Computed values

Compound  Space group  Case  Theory  Remark  Result  experiment
Cu2In2O5  P63/mmc  -  MACE-MPA-0 (machine-learned potential)  -  elastic constant C44 27.15 GPa; Poisson's ratio (Hill average) 0.405; longitudinal speed of sound in a polycrystal 5.096 km/s; transverse speed of sound in a polycrystal 2.038 km/s; elastic Debye temperature 291.1 K  -
In2GaAlS6  P-6m2  -  PBE  -  energy of formation -0.60 eV/atom  -
rock-salt TiC  Fm-3m  -  PBEsol  -  lattice constant a 4.293 Å; density 5.026 g/cm³; mean distance to the nearest neighbour 2.147 Å  a = 4.32 Å, density 4.938 g/cm³ (cubic)
Pb2Zr2N3Cl3  Pmm2  -  r²SCAN  doubtful: it includes the strain energy of another functional's geometry  energy of formation -0.81 eV/atom  -
Ta6NbC7  R-3m  -  PET-MAD-S 1.6 (machine-learned potential)  -  lowest optical phonon at the zone centre (negative if imaginary) 60.91 cm⁻¹  -
Ca2LaIrO6  R-3  -  MACE-MPA-0 (machine-learned potential)  -  volume 14.4 Å³/atom  -
Mn2Co2N  Cmmm  uniaxial strain ∥ [100]: +0.5%  PBE  -  net moment 1.40 μB/atom  -
TiPO4  Cmcm  ε_biax = +0.5% in the (010) plane  PBEsol  -  lattice constant a 5.509 Å; lattice constant b 7.998 Å; lattice constant c 5.850 Å; density 3.681 g/cm³; mean distance to the nearest neighbour 1.620 Å; shortest distance from O to its first shell of neighbours 1.535 Å  TiPO4 (Cmcm): a = 5.298, b = 7.911, c = 6.347 Å (X-ray diffraction, on the paper's own axes)